Calculated properties

Measurements on LuFeO3 (Pnma) find a highest zone-centre phonon of 654 cm⁻¹ (Raman scattering). r2SCAN+U predicts that orthorhombic LuFeO3 [Pnma] (remark: without LO-TO splitting) has a highest Γ-point phonon frequency of 650 cm⁻¹. r²SCAN gives Ba3Y(BO3)3 [R-3] (remark: without LO-TO splitting) a highest Γ-point phonon frequency of 1284 cm⁻¹. r2SCAN+rVV10 predicts that CrB$_6$H$_{16}$ [P$\bar{1}$, no. 2] (remark: without LO-TO splitting) has a highest Γ-point phonon frequency of 2632 cm⁻¹. r2SCAN+rVV10 predicts that ordered Cs$_{2.5}$Na$_{0.5}$Bi [P6$_3$/mmc, no. 194] (remark: has imaginary modes; without LO-TO splitting) has a highest Γ-point phonon frequency of 237 cm⁻¹. r²SCAN predicts that YPt4In4 [P63/mmc] (remark: without LO-TO splitting) has a highest Γ-point phonon frequency of 178 cm⁻¹. r²SCAN predicts that Fe$_5$Co$_3$ intermetallic [Im$\bar{3}$m, no. 229] (remark: without LO-TO splitting) has a highest Γ-point phonon frequency of 325 cm⁻¹. r²SCAN gives CaCo2Ga3 [Cmcm] (remark: without LO-TO splitting) a highest Γ-point phonon frequency of 300 cm⁻¹. r²SCAN predicts that double perovskite NaLaMgWO$_6$ [C2/m, no. 12] (remark: has imaginary modes; without LO-TO splitting) has a highest Γ-point phonon frequency of 879 cm⁻¹. r²SCAN predicts that MgTiNi$_2$Bi$_2$ intermetallic [I$\bar{4}$2d, no. 122] (remark: without LO-TO splitting) has a highest Γ-point phonon frequency of 249 cm⁻¹. r2SCAN+rVV10 gives CdAl$_4$Sb$_4$S [R3m, no. 160] (remark: without LO-TO splitting) a highest Γ-point phonon frequency of 441 cm⁻¹. r²SCAN predicts that CoSi$_3$P$_3$ [P2$_1$, no. 4] (remark: without LO-TO splitting) has a highest Γ-point phonon frequency of 517 cm⁻¹. r2SCAN+rVV10 gives ordered Ba$_{0.5}$Sr$_{0.5}$S [P4/nmm, no. 129] (remark: without LO-TO splitting) a highest Γ-point phonon frequency of 249 cm⁻¹. r²SCAN gives tin niobate [R3m, no. 160] (remark: without LO-TO splitting) a highest Γ-point phonon frequency of 935 cm⁻¹. r2SCAN+rVV10 predicts that UO$_2$(H$_2$PO$_2$)$_2$·H$_2$O [P2$_1$/c, no. 14] (remark: without LO-TO splitting) has a highest Γ-point phonon frequency of 3565 cm⁻¹. r²SCAN gives plutonium oxyfluoride [P4/nmm, no. 129] (remark: without LO-TO splitting) a highest Γ-point phonon frequency of 492 cm⁻¹. r²SCAN predicts that BiAlS2 [C2/c] (remark: without LO-TO splitting) has a highest Γ-point phonon frequency of 416 cm⁻¹. r²SCAN predicts that Fe8N [I4/mmm] (remark: without LO-TO splitting) has a highest Γ-point phonon frequency of 699 cm⁻¹. r²SCAN predicts that Li$_4$Be$_3$(PO$_4$)$_3$Cl [P$\bar{4}$3n, no. 218] (remark: without LO-TO splitting) has a highest Γ-point phonon frequency of 1158 cm⁻¹. r²SCAN predicts that BaLa$_2$Ti$_3$O$_{10}$ (barium lanthanum titanium oxide) [Cmcm, no. 63] (remark: without LO-TO splitting) has a highest Γ-point phonon frequency of 879 cm⁻¹. r²SCAN gives YAg$_2$ScO$_4$ (yttrium silver scandium oxide) [P$\bar{3}$m1, no. 164] (remark: without LO-TO splitting) a highest Γ-point phonon frequency of 660 cm⁻¹. r2SCAN+U predicts that BaMn(BO3)2 [R-3] (remark: without LO-TO splitting) has a highest Γ-point phonon frequency of 1229 cm⁻¹. r2SCAN+rVV10 gives CdSbP [C2, no. 5] (remark: without LO-TO splitting) a highest Γ-point phonon frequency of 421 cm⁻¹. r2SCAN+U gives Ba2TaMoO6 [Fm-3m] (remark: without LO-TO splitting) a highest Γ-point phonon frequency of 809 cm⁻¹. r²SCAN predicts that barium bromophosphate [P6$_3$/m, no. 176] (remark: without LO-TO splitting) has a highest Γ-point phonon frequency of 1069 cm⁻¹.